formula	symmetry	case	experiment	method	remark	result
manganese osmium antimonide MnOsSb	F-43m	-	-	DFT (r2SCAN)	-	E<sub>form</sub> 0.02 eV atom⁻¹
TaRu3	Fm-3m	-	-	DFT (r2SCAN)	-	bulk modulus 251 GPa
KIr2Si2	I4/mmm	-	-	DFT (r2SCAN)	-	E<sub>form</sub> -0.56 eV atom⁻¹
CaAg2Fe2S5	Cmc21	-	-	DFT (r2SCAN)	-	net magnetic moment μ 0.00 μB per atom
zircon-type TmCrO<sub>4</sub>	-	-	-	r²SCAN+U	4f levels left out	volume increase of the Li-filled structure relative to the unfilled host 3.3 %; mean lithium intercalation potential 2.47 V; average Li binding energy at interstitial sites 2.47 eV atom⁻¹; moles of Li atoms taken up per mole of host formula units 0.5; energy of the Li-filled structure relative to competing phases 83 meV atom⁻¹
KReBr<sub>4</sub>Cl<sub>2</sub>	C2/c	-	-	DFT (r2SCAN)	-	volume 29.4 Å³ per atom
LiMnCl3	P6322	-	-	r²SCAN+U	-	largest atomic magnetic moment 4.51 Bohr magnetons; magnetization 0.00 T; energy by which FM order is favored over the best competing order -22.5 meV per magnetic atom
chromium(II) fluoride	P4<sub>2</sub>/mnm	-	CrF2 (P21/c): volume 12.96 Å³/atom (diffraction)	r²SCAN+rVV10	-	volume 13.5 Å³ per atom
aluminum nitride	P4<sub>2</sub>/mnm	-	AlN (F-43m): smallest direct gap 5.93 eV (film, spectroscopic ellipsometry)	hybrid DFT (HSE06)	-	computed minimum direct band gap 5.20 eV
cerium monosilicide	P4/mmm	-	CeSi (orthorhombic FeB-type, Pnma): saturation moment per atom 0.875 μB (single crystal)	DFT (r2SCAN)	-	largest atomic magnetic moment 0.83 Bohr magnetons; magnetization 0.00 T; abs(P(E<sub>F</sub>)) 0.0 %; energy by which FM order is favored over the best competing order -28.7 meV per magnetic atom
CsCuZrTe3	P21/m	-	-	hybrid DFT (HSE06)	-	computed minimum direct band gap 0.58 eV
LiMn<sub>2</sub>O<sub>2</sub>F<sub>3</sub>	Cmcm	-	-	r²SCAN+U	-	transport spin polarization for the optimal current direction 0.0 %; largest altermagnetic splitting between spin-up and spin-down bands 0.00 eV; mean altermagnetic band splitting 0.000 eV; energy of the lowest non-altermagnetic order relative to the lowest altermagnetic order -38.5 meV per magnetic atom
potassium uranium oxide K<sub>3</sub>U<sub>4</sub>O<sub>12</sub>	P4mm	-	-	r²SCAN+U	-	bulk modulus B 145 GPa; shear elastic modulus 64 GPa; tensile modulus 167 GPa
intermetallic La<sub>2</sub>NiZnPb<sub>2</sub>	P3m1	-	-	DFT (r2SCAN)	-	volume 25.6 Å³ per atom
tetragonal LiCuFe2S4	I-4, No. 82	-	-	DFT (r2SCAN)	-	E<sub>form</sub> -0.74 eV atom⁻¹
ytterbium silver antimonide YbAgSb	Pnma	-	-	r²SCAN+rVV10	-	ρ 9.36 g/cm^3; ΔE vs. competing phases -19 meV atom⁻¹; cohesive energy (E<sub>coh</sub>) 3.51 eV atom⁻¹; electronic DOS g(E<sub>F</sub>) 0.34 per eV per atom
cesium manganese nitride CsMn<sub>2</sub>N<sub>2</sub>	I4/mmm	-	-	DFT (r2SCAN)	-	largest atomic magnetic moment 3.11 Bohr magnetons; magnetization 0.00 T; abs(P(E<sub>F</sub>)) 0.0 %; energy by which FM order is favored over the best competing order -311.7 meV per magnetic atom
tungsten nickel carbide W<sub>2</sub>NiC<sub>2</sub>	I4/mmm	-	-	DFT (r2SCAN)	-	volume 10.9 Å³ per atom
double perovskite NaPr<sub>2</sub>IrO<sub>6</sub>	-	-	-	DFT (r2SCAN)	4f levels left out	computed minimum direct band gap 0.35 eV
strontium palladium germanide SrPd<sub>2</sub>Ge<sub>2</sub>	I4/mmm	-	-	DFT-PBEsol	-	E<sub>form</sub> -0.74 eV atom⁻¹
silver gallium selenide	R-3m	-	AgGaSe2 (I-42d): volume 24.42 Å³/atom (diffraction)	DFT-PBE	-	volume 20.8 Å³ per atom
Ac<sub>2</sub>SbI<sub>3</sub>	Pc	-	-	r²SCAN+D4	-	net magnetic moment μ 0.00 μB per atom
molybdenum boride Mo<sub>5</sub>B<sub>3</sub>	I4/mcm	spin-paired calculation	-	DFT (r2SCAN)	-	volume 11.7 Å³ per atom
rubidium europium vanadium oxide RbEuV<sub>2</sub>O<sub>7</sub>	R3	-	-	DFT (r2SCAN)	-	largest atomic magnetic moment 5.92 Bohr magnetons; magnetization 0.34 T; energy by which FM order is favored over the best competing order 3 meV per magnetic atom